First-principles data

At the PET-OMat-S (machine-learned potential) level, Fe$_{5}$B$_{2}$Si in I4/mcm shows a formation energy from the elements of -0.4 eV/atom. At the LDA+U level, CdCl2-type CoCl$_{2}$ in R$\bar{3}$m (remark: doubtful) shows an effective mass of electrons of 2.12 mₑ. At the MACE-MPA-0 (machine-learned potential) level, Zr$_{3}$Co$_{2}$Ni$_{2}$Si$_{5}$ in Pmm2 shows a formation energy from the elements of -0.5 eV/atom. According to PBE, KNaO in F$\bar{4}$3m has a calculated minimum direct energy gap of 1.948 eV. According to LAK, Pd3AuSn2 in P-3m1 (+2% uniaxial strain along [1-100]) has a density of states within about 0.2 eV of the Fermi energy of 0.341 states/eV per atom. At the r²SCAN level, Hf$_{6}$O in P$\bar{3}$1c ((0001) in-plane biaxial strain of +2%, no out-of-plane cell relaxation) shows a mean distance to the closest neighbouring atom of 2.286 Å, a d$_{min}$(O–first shell) of 2.286 Å and a distance from O to its farthest first-shell neighbor of 2.286 Å. At the PBEsol level, wurtzite InP in P6$_{3}$mc shows an arithmetic mean of the Voigt and Reuss shear moduli of 32.20 GPa, an aggregate Young's modulus Y (VRH) of 83.33 GPa, a second-order elastic constant C$_{11}$ of 113.8 GPa, a second-order elastic constant C$_{12}$ of 49.39 GPa and a second-order elastic constant C$_{13}$ of 37.04 GPa. In the lab, InP (F-43m) shows a shear modulus of 34.3 GPa (isotropic average of measured elastic constants) and a Young's modulus of 89 GPa. According to CHGNet 0.3.0 (machine-learned potential), Ruddlesden-Popper Sr$_{2}$SnO$_{4}$ in I4/mmm (+0.5% biaxial strain parallel to (001)) has a cell volume per atom of 15 Å3/atom. At the HSE03 level, SnGeSe2 in R-3m (remark: doubtful: the step to a band edge, which was taken from another method's bands, may not hold here) shows a calculated band gap of 0.0 eV. According to SevenNet-0+D3(BJ) (machine-learned potential), MoSTe in R3m (+2.4% biaxial strain parallel to (0001)) has an elastic strain energy of 13.22 meV per atom and an average in-plane normal stress (+ tensile, − compressive) of 4.095 GPa. According to PBEsol, In2Al2AsSb3 in Pmm2 (-0.8% biaxial strain in the (100) plane) has a unit cell dimension a of 4.430 Å, a cell length b of 4.390 Å, a c-axis length of 12.27 Å, a crystallographic density D$_{x}$ of 5.038 g/cm3, a mean distance to the closest neighbouring atom of 2.642 Å and a d$_{min}$(In–first shell) of 2.657 Å. According to MEAM (force field), MnFe$_{3}$ in P2/m has a bulk modulus K of 160 GPa. According to PBE, GeSn$_{2}$N$_{4}$ in Pm has a calculated band gap of 0.5 eV. According to r²SCAN, ordered Sr$_{0.5}$Ca$_{1.5}$ZnN$_{2}$ in Amm2 (+1.5% biaxial strain parallel to (001)) has a cell volume per atom of 17 Å3/atom. At the PBEsol level, Ag$_{9}$In$_{2}$Sn in P$\bar{3}$m1 shows a cell volume per atom of 18 Å3/atom. According to GLLB-SC, Cs$_{2}$PtC$_{2}$ in P$\bar{3}$m1 (-0.75% biaxial strain parallel to (10$\bar{1}$0)) (remark: doubtful) has a hole effective mass (harmonic mean over directions) of 0.529 mₑ. According to MACE-MPA-0 (machine-learned potential), Sc$_{2}$GeSiO$_{7}$ in Cm (at a pressure of 4 GPa) has a cell volume per atom of 12 Å3/atom. According to r²SCAN, RuCoPtAg in Pmmm (at 4.5 GPa) has a density of states within about 0.2 eV of the Fermi energy of 0.752 states/eV per atom, an average v$_{F}$ of 3.885 10⁵ m/s, a spin polarization P close to the Fermi level of -57.23 % and a largest atomic spin magnetic moment of 2.216 μ_B. According to PBEsol, RuAg in Cmmm has a cell volume per atom of 15 Å3/atom. According to optB86b-vdW, AgSi$_{2}$ in I4/mcm has a calculated band gap of 0.0 eV. According to LDA, Al4P3As in I-42m (remark: without LO-TO splitting) has a highest-frequency Γ mode without LO–TO splitting of 438 1/cm. According to PET-OMat-S (machine-learned potential), ordered In$_{0.125}$Sc$_{0.625}$Al$_{0.25}$N in I$\bar{4}$m2 has an arithmetic mean of the Voigt and Reuss shear moduli of 54.07 GPa, an aggregate Young's modulus Y (VRH) of 144.2 GPa, a second-order elastic constant C$_{11}$ of 238.1 GPa, a second-order elastic constant C$_{12}$ of 77.17 GPa, a second-order elastic constant C$_{13}$ of 120.2 GPa and a second-order elastic constant C$_{33}$ of 190.2 GPa. According to r²SCAN, Pd$_{3}$Ag$_{3}$Sn$_{2}$ in Pmm2 (-0.8% biaxial strain parallel to (100)) has a distance from Ag to its farthest first-shell neighbor of 2.993 Å and a perpendicular strain ε$_{⊥}$ along the (100) normal of 0.852 %. At the SevenNet-l3i5 (machine-learned potential) level, CaAl$_{2}$ZrO$_{6}$ in R32 (remark: without LO-TO splitting) shows a highest-frequency Γ mode without LO–TO splitting of 747 1/cm.